DFT-LDA gives Au₂BaPb₂ (P2₁/m, monoclinic) (remark: doubtful: it includes the strain energy of another functional's geometry) a formation energy of -0.50 eV per atom.
DFT-LDA predicts that ordered Sr₀.₅Ca₀.₅AuSn (P-3m1, trigonal) (remark: doubtful: it includes the strain energy of another functional's geometry) has a formation energy of -0.77 eV per atom.
OFR2 gives Nb₆Pt₇ (R-3m, rhombohedral) (remark: doubtful: it includes the strain energy of another functional's geometry) a formation energy of -0.47 eV per atom.
HSE06+D3(BJ) gives CI₂La₂ (P-3m1, trigonal) a formation energy of -1.27 eV per atom.
HSE06 hybrid DFT predicts that Ag₃AsSe₄ (P-43m, cubic) has a formation energy of -0.12 eV per atom.
PET-OMAD-S (machine-learned potential) predicts that AlAsGaN (Pmm2, orthorhombic) (Pmm2 order with 44% unlike pairs) has a formation energy of -0.39 eV per atom.
r2SCAN meta-GGA gives CsMg3ZnSbAs2 (Pmm2) a formation energy of -0.64 eV per atom.
optB88-vdW predicts that Cr₂NiO₆Ti (R3, rhombohedral) (remark: doubtful: it includes the strain energy of another functional's geometry) has a formation energy of -2.43 eV per atom.
PET-OMAD-S (machine-learned potential) predicts that BN₈Sc₃Y₄ (P3m1, trigonal) has a formation energy of -1.43 eV per atom.
DFT (PBEsol) gives CuGa₂Te₄ (Ama2, orthorhombic) a formation energy of -0.20 eV per atom.
r2SCAN+D3(BJ) predicts that C₄H₄N₆S₅ (P2₁/c, monoclinic) has a formation energy of 0.12 eV per atom.
SevenNet-l3i5+D3(BJ) (machine-learned potential) predicts that C₁₂H₁₀Cl₂CdN₂O₄ (P-1, triclinic) has a formation energy of -0.44 eV per atom.
DFT (PBEsol) predicts that Co₂Ge₂Ni (Pmma, orthorhombic) has a formation energy of -0.32 eV per atom.
DFT-LDA gives Al₃Ge₂La₃Ni (P-62m, hexagonal) a formation energy of -0.68 eV per atom.
SevenNet-0 (machine-learned potential) gives CoNbSi (P-62m, hexagonal) (remark: doubtful: it relaxed to a cell whose proportions differ from the given one's by over 8%) a formation energy of -0.59 eV per atom.
PET-OMat-S (machine-learned potential) gives BrI₂Na₃ (Cm, monoclinic) (P1 order) a formation energy of -1.43 eV per atom.
DFT (PBEsol) predicts that Ca₂HSb (P4/nmm, tetragonal) has a formation energy of -0.93 eV per atom.
WC predicts that Ga₂N₆Na₃Tl₃ (P-6, hexagonal) (remark: doubtful: it includes the strain energy of another functional's geometry) has a formation energy of 0.43 eV per atom.
SOGGA11 gives CuGeP₃Si (Cc, monoclinic) (remark: doubtful: it includes the strain energy of another functional's geometry) a formation energy of -0.15 eV per atom.
mBEEF predicts that B₂Co₅ (Cmmm, orthorhombic) (remark: doubtful: it includes the strain energy of another functional's geometry) has a formation energy of -0.08 eV per atom.
DFT (PBEsol) predicts that BaCdO₂ (P4/mmm, tetragonal) has a formation energy of -1.65 eV per atom.
vdW-DF-cx gives Mn2Fe3Pt5 (P4/mmm) (remark: not the ground state; doubtful: it includes the strain energy of another functional's geometry) a formation energy of -0.21 eV per atom.
WC predicts that HfNi (P31m, trigonal) (remark: doubtful: it includes the strain energy of another functional's geometry) has a formation energy of -0.44 eV per atom. Experimentally, HfNi (Cmcm) has a formation enthalpy of -96.6 kJ/mol (298 K, direct synthesis calorimetry).
DFT-LDA predicts that ordered K₀.₂₅Na₀.₇₅I (Cmmm, orthorhombic) has a formation energy of -1.60 eV per atom.
HSE06 hybrid DFT predicts that As₂Co₂Y (I4/mmm, tetragonal) (remark: doubtful: it includes the strain energy of another functional's geometry) has a formation energy of -0.73 eV per atom.
r2SCAN meta-GGA predicts that ordered Mg₀.₄Cd₀.₆S₀.₄Te₀.₆ (R3m, rhombohedral) has a formation energy of -0.85 eV per atom.
r2SCAN+rVV10 predicts that GeS₂Se₂W (P-3m1, trigonal) has a formation energy of -0.34 eV per atom.
TM gives AlIrO₄ (Pmmn, orthorhombic) (remark: doubtful: it includes the strain energy of another functional's geometry) a formation energy of -1.76 eV per atom.
r2SCAN meta-GGA gives NbO₄Ti (C2/m, monoclinic) a formation energy of -3.08 eV per atom.
r2SCAN meta-GGA gives LiRhSi₂ (P2₁/m, monoclinic) (remark: doubtful: it includes the strain energy of another functional's geometry) a formation energy of -0.46 eV per atom.
DFT-LDA gives AsIn₄NP₂ (P3m1, trigonal) (remark: doubtful: it includes the strain energy of another functional's geometry) a formation energy of -0.09 eV per atom.
SevenNet-l3i5 (machine-learned potential) gives TaFe2P2 (P-3m1) a formation energy of -0.66 eV per atom.